{"compound": "L10 NiFe", "space_group": "P4/mmm", "system": "+1% biaxial strain in the (001) plane, other dimensions held", "observed": "unstrained Fe0.5Ni0.5 (alloy, Fm-3m): saturation moment per atom 1.65 μB (magnetisation)", "method": "WC", "net magnetic moment μ [μ_B/atom]": 1.6}
{"compound": "ScFe5 intermetallic", "space_group": "P6/mmm, no. 191", "system": "at 4 GPa", "method": "GGA-PBE", "net magnetic moment μ [μ_B/atom]": 1.5}
{"compound": "yttrium ruthenium tin silicide (YRu3SnSi)", "space_group": "P-6m2, no. 187", "method": "r2SCAN meta-GGA", "net magnetic moment μ [μ_B/atom]": 0.2}
{"compound": "MnFePtNi5 intermetallic", "space_group": "Pmm2, no. 25", "system": "on the lattice of MnFeCoNi5", "method": "BLYP", "net magnetic moment μ [μ_B/atom]": 1.1}
{"compound": "magnesium chromium iron oxide (MgCr3Fe2O8)", "space_group": "Cm, no. 8", "method": "r2SCAN meta-GGA", "net magnetic moment μ [μ_B/atom]": 0.4}
{"compound": "barium manganese copper phosphide (BaMnCu9P4)", "space_group": "C2/m, no. 12", "method": "GGA-PBE", "net magnetic moment μ [μ_B/atom]": 0.0}
{"compound": "CeB6 (cerium hexaboride)", "space_group": "Pm-3m, no. 221", "method": "r2SCAN meta-GGA", "net magnetic moment μ [μ_B/atom]": 0.1}
{"compound": "Nd2O2Se", "space_group": "P-3m1", "system": "+1% biaxial strain in the (0001) plane", "method": "GGA-PBE", "net magnetic moment μ [μ_B/atom]": 1.2}
{"compound": "rubidium potassium manganese fluoride (RbKMnF4)", "space_group": "I4mm, no. 107", "method": "GGA-PBEsol", "net magnetic moment μ [μ_B/atom]": 0.7}
{"compound": "titanium tantalum oxide (TiTaO4)", "space_group": "I-4m2, no. 119", "system": "-1.5% uniaxial strain along [100]", "method": "GGA-PBE", "net magnetic moment μ [μ_B/atom]": 0.1}
{"compound": "NiLi3B3O7", "space_group": "P-1, no. 2", "method": "r2SCAN meta-GGA", "net magnetic moment μ [μ_B/atom]": 0.1}
{"compound": "RuCo", "space_group": "C2/m", "method": "GGA-PBEsol", "net magnetic moment μ [μ_B/atom]": 0.5}